DFT results

With BLYP, we obtain for BeCdSeS (space group #25) a cell volume per atom of 22 Å³ per atom.
When unstrained BP (F-43m) is measured, the volume is 11.77 Å³/atom (diffraction). Calculations on cubic BP (biaxially strained by +2.4% in the (001) plane) with DFT-PBE yield a cell volume per atom of 12 Å³ per atom.